Simulation summary

When ordered Cs$_{0.5}$Rb$_{0.5}$MgSb (P4mm) is calculated with LDA, the volume is 33 Å3/atom.
We ran BEEF-vdW on B1 gallium nitride (uniaxial [001] strain of +1%) and found that its volume is 10 Å3/atom. In the lab, unstrained GaN (P63mc) shows a volume of 11.52 Å³/atom (diffraction).
When Pt$_3$Se$_4$Te$_2$ (P3m1) is calculated with rVV10 (remark: without LO-TO splitting), the ω$_{max}$(Γ) is 196 cm⁻¹.
We ran mBEEF on AlFe$_2$MoN (P4/mmm) and found that its calculated energy gap is 0.0 eV.
When AlLaLi$_2$Te$_4$ (P2/m) is calculated with r2SCAN, the mass density is 5.022 g/cm³, the mean nearest-neighbour (NN) spacing is 2.954 Å, the unit cell dimension a is 7.438 Å, the b is 4.258 Å, the c-axis length is 7.577 Å and the β (conventional cell) is 108.0 deg.
When Sc$_4$SbS$_4$ (I4/m) is calculated with r2SCAN, the ρ$_{ab}$ (phonon-limited, 300 K) is 57.11 uOhm cm, the phonon-limited electrical resistivity ρ$_c$ at 300 K is 33.69 uOhm cm, the dimensionless electron–phonon coupling λ$_{el}$-ph is 0.267 and the average distance an electron travels between collisions at 300 K is 7.223 nm.
When Ir2PtCuAl2 (C2) is calculated with PBEsol, the lowest q = 0 optical phonon frequency ν$_{opt}$ (minus sign if imaginary) is 79.50 cm⁻¹, the dimensionless electron–phonon coupling λ$_{el}$-ph is 0.291 and the average distance an electron travels between collisions at 300 K is 9.467 nm.
When SnAgPd$_2$ (P4/mmm) is calculated with r2SCAN (remark: doubtful), the mean nearest-neighbour (NN) spacing is 2.799 Å.